Simulation summary

| Formula | Space group | Theory | Remark | Result | experiment |
|---|---|---|---|---|---|
| Ba₂BiInS₅ | Cmc2₁ | revPBE | - | cell parameter a 4.233 Å; length of lattice vector b 18.816 Å; lattice constant c 13.162 Å | a = 4.253, b = 18.252, c = 12.685 Å (293 K, diffraction, on the paper's own axes) |
| K₂FeGe₃Se₈ | P2₁ | r²SCAN+D3 | D3 may have made this false | cell parameter a 7.404 Å; length of lattice vector b 12.267 Å; lattice constant c 17.565 Å; β 97.14 ° | - |
| antifluorite Be₂C | - | r²SCAN0 | - | cell parameter a 4.304 Å | a = 4.34 Å (CaF2 type) |
| Ce8Sb2S15 | I41cd | LDA | - | cell parameter a 15.253 Å; lattice constant c 19.091 Å | a = 15.787, c = 19.799 Å (293 K, diffraction) |